Calculated properties

| Crystal | Symmetry | Method | Remark | Formation energy [eV/atom] | lab value |
|---|---|---|---|---|---|
| α-quartz SiO$_2$ | - | LDA | doubtful: it includes the strain energy of another functional's geometry | -3.09 | formation enthalpy = -910.7 kJ/mol (alpha quartz, single crystal, 298.15 K) |
| Ti$_3$Zn | Pmm2, No. 25 | GGA-PBE | - | -0.03 | - |
| CuSe | Fm$\bar{3}$m, No. 225 | LDA | - | -0.08 | CuSe (P63/mmc): formation enthalpy = -39.6 kJ/mol, or -0.205 eV per atom (at 298 K, by calorimetry) |
| EuCaHfTiO$_6$ | F$\bar{4}$3m, No. 216 | GGA-PBE | - | -3.20 | - |
| Zn$_2$Cl$_3$Br | P3m1, No. 156 | LDA | - | -1.35 | - |
| Mn$_2$NiAuAs$_2$ | R3m, No. 160 | revPBE | doubtful: it includes the strain energy of another functional's geometry | -0.07 | - |
| AgAuB4C4 | P2/m, monoclinic | GGA-PBE | - | 0.26 | - |
| LuNbS4 | I-4m2 | r²SCAN | doubtful: it includes the strain energy of another functional's geometry | -1.41 | - |
| Ga$_2$AlN$_3$ | P6$_3$mc, No. 186 | PET-MAD-S 1.6 (machine-learned potential) | - | -1.00 | - |
| Ga$_2$SbAs | P$\bar{4}$m2, No. 115 | GGA-PBEsol | - | -0.20 | - |
| PbSiGe$_2$ | R3m, No. 160 | GGA-PBE | - | 0.22 | - |
| TaSi$_3$C$_4$ | P3m1, No. 156 | r2SCAN+SOC | doubtful: it includes the strain energy of another functional's geometry | -0.14 | - |
| ReTe$_2$ | R3m, No. 160 | LDA | doubtful: it includes the strain energy of another functional's geometry | 0.24 | - |
| Cd4HgS5 | Imm2 | PET-OMat-S (machine-learned potential) | - | -0.54 | - |
| CeAuSn | P6$_3$mc, No. 186 | PBE+D3 | doubtful: it includes the strain energy of another functional's geometry | -0.71 | - |
| Heusler VMn2Al | Fm-3m | MACE-MPA-0 (machine-learned potential) | - | -0.35 | - |